Task: estimate the PET-OMat-S+D3(BJ) (machine-learned potential) result for C5FeO5 (C2/c) (at a pressure of 1.5 GPa).
Answer: volume 14 Å³/atom
Measurements on C5FeO5 (C2/c) at ambient pressure find a volume of 16.01 Å³/atom (diffraction).

Q: What does MS0 give for VCo3 (P63/mmc)?
A: The computed band gap is 0.0 eV.

Task: estimate the rev-vdW-DF2 result for Sn2GeS6 (R-3).
Answer: computed band gap 1.0 eV

Q: What does HSE06 give for WTiTe4 (Cmm2)?
A: The density of states within about 0.2 eV of the Fermi level is 0.276 states/eV per atom.

Q: What does rVV10 give for C4H6N4O4 (R-3) (at a pressure of 2 GPa)?
A: The computed smallest direct gap is 2.760 eV.

Task: estimate the SG4 result for Ti6CuTe2 (P-62m) (on the lattice of Zr6CuTe2).
Answer: computed band gap 0.0 eV

Task: estimate the r2SCAN result for Pt3Tl2SeS (R3m) (remark: doubtful: it relaxed to a cell whose proportions differ from the given one's by over 8%).
Answer: lowest optical phonon at the zone centre (negative if imaginary) 33.25 cm⁻¹

Task: estimate the optB88-vdW result for Pt3AgZn2 (P4/mmm).
Answer: density of states within about 0.2 eV of the Fermi level 0.284 states/eV per atom

Task: estimate the PBEsol result for zircon-type LuVO4 (I41/amd) (-0.5% uniaxial strain along [110]).
Answer: volume 13 Å³/atom
When unstrained LuVO4 (I41/amd) is measured, the volume is 12.80 Å³/atom (298 K, diffraction).

Task: estimate the HSE06 result for ScNiBi2 (P4/nmm) (remark: doubtful: it includes the strain energy of another functional's geometry).
Answer: formation energy -0.4 eV/atom

Q: What does HSE06+D3 give for Sr2TeI2 (R-3m)?
A: The density is 4.311 g/cm³, the mean distance to the nearest neighbour is 3.292 Å, the lattice constant a is 4.753 Å, the lattice constant c is 32.88 Å and the mean distance from the I site to its 3 nearest neighbours is 3.277 Å.

Task: estimate the HSE06 result for Li2Al2SeS3 (Fmm2) (P1-ordered, unlike-pair fraction 67%).
Answer: computed band gap 3.8 eV

Q: What does SevenNet-l3i5+D3(BJ) (machine-learned potential) give for AlSF (Amm2)?
A: The formation energy is -1.8 eV/atom.

Q: What does LDA give for Cs2CuH4 (I4/mmm)?
A: The density of states within about 0.2 eV of the Fermi level is 0.560 states/eV per atom.

Q: What does MACE-MPA-0 (machine-learned potential) give for Ge4SnS4Te (R3m) (remark: doubtful: it relaxed to a cell whose proportions differ from the given one's by over 8%)?
A: The shear modulus (Hill average) is 15.46 GPa, the Young's modulus (Hill average) is 40.65 GPa, the elastic constant C11 is 78.49 GPa, the elastic constant C12 is 29.78 GPa, the elastic constant C13 is 28.46 GPa and the elastic constant C33 is 33.51 GPa.

Q: What does PET-OMat-S (machine-learned potential) give for MgTi2O4 (Fd-3m) (-1.2% biaxial strain in the (111) plane)?
A: The volume is 11 Å³/atom.

Task: estimate the PBEsol+D3(BJ) result for C5N4 (R3c) (at a pressure of 1 GPa).
Answer: electron effective mass 1.84 m_e

Task: estimate the PET-MAD-S 1.6 (machine-learned potential) result for LaY2Co2B2O3 (I4/mmm).
Answer: volume 13 Å³/atom

Q: What does PBEsol give for BaAl2ZrO6 (P4/mmm) (at a pressure of 20 GPa)?
A: The volume is 10 Å³/atom.

Task: estimate the HSE06+D3(BJ) result for monoclinic tetrathiafulvalene (C6H4S4) (at a pressure of 8 GPa).
Answer: computed band gap 1.5 eV

Task: estimate the r2SCAN result for HfSnO4 (Pmn21).
Answer: volume 12 Å³/atom

Task: estimate the MACE-MPA-0+D3(BJ) (machine-learned potential) result for InGa3Al4Se8 (P3m1).
Answer: formation energy -0.6 eV/atom

Task: estimate the HSE06 result for SrPbSn2O6 (I-42m) (+3% biaxial strain in the (100) plane, other dimensions held).
Answer: mean distance to the nearest neighbour 2.204 Å, shortest distance from Sn to its first shell of neighbours 2.073 Å and longest distance from Sn to its first shell of neighbours 2.121 Å

Q: What does PBEsol give for Al2PbZrO6 (R3) (R3-ordered, unlike-pair fraction 50%)?
A: The volume is 11 Å³/atom.